## BaYPd4 (F-43m)
r2SCAN results
589 nm reflectivity: 55.71 %
refractive index at 589 nm: 2.863
absorption index k at 589 nm: 3.307
refractive index at 193 nm: 1.009
absorption index k at 193 nm: 1.676

## MnPtNi2 (P4/mmm)
PET-OMat-S (machine-learned potential) results
ΔE_f: -0.25 eV atom⁻¹

## Tm3PbGe (Pm-3m)
r2SCAN results
V/N: 31.5 Å³ per atom

## C16H28N2O2Hg (C2)
vdW-DF3-opt2 results
conduction-band effective mass: 5.66 m_0

## Pt7Cu (Fm-3m), at 2.5 GPa
GFN1-xTB (tight binding) results
V/N: 16.6 Å³ per atom
measured: Pt7Cu (Fm-3m) at ambient pressure: volume 14.77 Å³/atom (diffraction)

## HfZrAg (I4mm)
SCAN results
DOS near E_F (about ±0.2 eV): 0.429 states/eV per atom
avg. Fermi velocity v_F: 4.652 10⁵ m/s

## Co3FeNi2 (P3m1)
MACE-MPA-0 (machine-learned potential) results
ΔE_f: 0.03 eV atom⁻¹

## InSbH6 (Fm-3m)
PET-MAD-S 1.6 (machine-learned potential) results
ΔE_f: 0.42 eV atom⁻¹

## Ga6AlP6Sb (R3m)
r2SCAN results
crystallographic density D_x: 4.173 g/cm^3
mean NN distance: 2.375 Å
unit cell dimension a: 3.924 Å
lattice parameter c: 67.42 Å
P-site bond length averaged over the 4 nearest neighbours: 2.383 Å

## CrAu8 (I4/mmm)
rMS-RPBEl results
remark: doubtful: it includes the strain energy of another functional's geometry
ΔE_f: -0.04 eV atom⁻¹

## Ni3Pd3InSn (Pm)
MACE-MPA-0 (machine-learned potential) results
V/N: 14.8 Å³ per atom

## C12H36Br2P4Tc (I-42m), P = 1 GPa
PBEsol results
magnetic moment: 0.02 μB per atom

## BaGeAs2O8 (C2/m)
PET-OMAD-S+D3(BJ) (machine-learned potential) results
V/N: 13.7 Å³ per atom

## Mg3Cd2HgSe6 (P3m1), P = 4 GPa
HSE06 results
unit cell dimension a: 4.196 Å
lattice parameter c: 20.37 Å
crystallographic density D_x: 5.197 g/cm^3
mean NN distance: 2.547 Å
minimum first-shell distance around Cd: 2.590 Å
d_max from Cd to its first coordination shell: 2.607 Å

## MgZrSe2 (P6_3/mmc)
GW (G0W0@r²SCAN) results
calculated direct gap E_g,dir: 1.281 eV

## NaRhS2 (R3m)
PBEsol+DMFT results
highest long-lived on-site d-electron moment in the paramagnetic (PM) phase: 0.035 Bohr magnetons
maximum instantaneous local moment of a d shell: 1.159 Bohr magnetons

## Nb2RuTi3 (P6_3/mmc)
r2SCAN results
C33: 280.6 GPa
C44: 64.26 GPa
Poisson's ratio from the Hill-averaged bulk and shear moduli: 0.314
longitudinal sound velocity v_l (polycrystalline): 6.089 km/s
transverse elastic wave velocity in the polycrystal: 3.170 km/s
Debye temperature from elastic constants: 413.1 K

## NiAg (Pmma), spins antiparallel between neighbouring (010) planes
LDA results
remark: doubtful: it includes the strain energy of another functional's geometry
relative energy E_rel (FM-initialized state taken as zero): 5.22 meV per Ni atom

## Ni2CuSn (P4/mmm)
PBEsol results
ΔE_f: -0.15 eV atom⁻¹

## C32H30O8S2 (P-1), P = 1 GPa
M05-2X results
calculated band gap: 3.28 eV

## CrAu6In (P4/mmm), ferromagnetic
PBEsol results
V/N: 17.2 Å³ per atom

## CsUAuS3 (Cmcm)
r2SCAN results
remark: doubtful: the cell isn't fully relaxed
largest on-site spin moment: 2.060 Bohr magnetons

## Cs3AlF6 (I4/mmm)
TASK results
calculated direct gap E_g,dir: 9.216 eV

## Fe5Mn6Ge (Immm)
PBEsol results
remark: doubtful
V/N: 10.6 Å³ per atom